Calculations on ordered TlAlSe$_{0.5}$Te$_{1.5}$ (space group P3m1) with vdW-DF (remark: without LO-TO splitting) yield a highest zone-center phonon of 322 cm-1.
With MS-B86bl, we obtain for Ti$_{2}$VSn (space group P4/mmm) a volume of 17.0 Å³/atom.
Calculations on AgIn$_{3}$Sb$_{2}$Te$_{2}$ (space group P$\bar{4}$m2) (+3% biaxial strain in the (001) plane, other dimensions held) with GAM (remark: without LO-TO splitting) yield a highest zone-center phonon of 149 cm-1.
With r2SCAN+D4, we obtain for ordered Ba$_{0.5}$Sr$_{0.5}$Al$_{1.5}$Ga$_{0.5}$O$_{4}$ (space group P3) a static dielectric constant of 11.5.
In experiments on unstrained BaMoO4 (I41/a), the volume is 16.67 Å³/atom (298 K, diffraction). Calculations on scheelite-type BaMoO$_{4}$ (space group I4$_{1}$/a) (-0.75% biaxial strain in the (001) plane) with PBEsol yield a volume of 16.2 Å³/atom.
Calculations on Bi$_{3}$SbSe$_{2}$Te$_{4}$ (space group R3m) with vdW-DF-cx (remark: doubtful: it includes the strain energy of another functional's geometry) yield a formation energy of -0.25 eV/atom.
With PBEsol, we obtain for Rh2CuAl (space group P4mm) a lowest optical phonon at the zone centre (negative if imaginary) of 142.7 cm⁻¹.
With r²SCAN, we obtain for Ba$_{3}$Lu$_{2}$Se$_{6}$ (space group I4/mmm) an electron effective mass of 0.84 m_e.
Calculations on ordered LiBa$_{0.5}$Ca$_{0.5}$As (space group P$\bar{3}$m1) with LDA yield an electron effective mass of 0.43 m_e.
Calculations on Sc$_{2}$MgSe$_{4}$ (space group R3m) with LDA yield an electron effective mass of 1.12 m_e.
Calculations on SiTe (space group Fm-3m) with r2SCAN+rVV10 yield a density of states within about 0.2 eV of the Fermi level of 0.237 states/eV per atom, a mean Fermi velocity of 7.260 10⁵ m/s and an energy relative to the Cmc21 structure of 277.8 meV/atom.
With r²SCAN, we obtain for TaAg$_{2}$Cu$_{3}$ (space group P4mm) (at 8 GPa) (remark: without LO-TO splitting) a highest zone-center phonon of 245 cm-1.
With MS2, we obtain for Nb$_{2}$IrPd (space group P4/mmm) a density of states within about 0.2 eV of the Fermi level of 0.743 states/eV per atom and a mean Fermi velocity of 5.169 10⁵ m/s.
With HSE12s, we obtain for ZrGaInAl (space group Pmmm) a volume of 18.9 Å³/atom.
Calculations on MgPtSn (space group F-43m) with PBEsol+SOC yield a volume of 20.5 Å³/atom.
With vdW-DF3-opt1, we obtain for H$_{5}$NCl$_{2}$ (space group Imm2) a formation energy of -0.68 eV/atom.
With HSE06, we obtain for YCo2P2 (space group I4/mmm) a transverse speed of sound in a polycrystal of 4.274 km/s and an elastic Debye temperature of 588.6 K.
With optB88-vdW, we obtain for Ni$_{6}$AlSi (space group P4/mmm) a formation energy of -0.42 eV/atom.
With r²SCAN, we obtain for Nb$_{2}$Ru (space group P$\bar{3}$m1) a lowest optical phonon at the zone centre (negative if imaginary) of 171.2 cm⁻¹.
With MS0, we obtain for ordered Mg$_{0.5}$Hg$_{0.5}$Te$_{0.5}$Se$_{0.5}$ (space group Pmm2) a computed band gap of 0.72 eV.
Calculations on VPd$_{2}$Ni (space group P4/mmm) with RPA@r2SCAN yield a formation energy of -0.14 eV/atom.
Calculations on ordered Cd$_{0.2}$Hg$_{0.4}$Zn$_{0.4}$Se (space group I$\bar{4}$m2) with MACE-MPA-0 (machine-learned potential) yield a lowest optical phonon at the zone centre (negative if imaginary) of 22.09 cm⁻¹.
With PBEsol, we obtain for CdSe (space group Fm$\bar{3}$m) (+1.2% biaxial strain in the (110) plane) a density of states within about 0.2 eV of the Fermi level of 0.300 states/eV per atom, a mean Fermi velocity of 4.131 10⁵ m/s, an energy relative to the unstrained cell of 2.032 meV/atom and a mean in-plane stress, positive in tension of 1.260 GPa.
With r²SCAN, we obtain for ordered Ca$_{3}$Mg$_{1.5}$Cd$_{0.5}$Al (space group I4mm) a volume of 28.6 Å³/atom.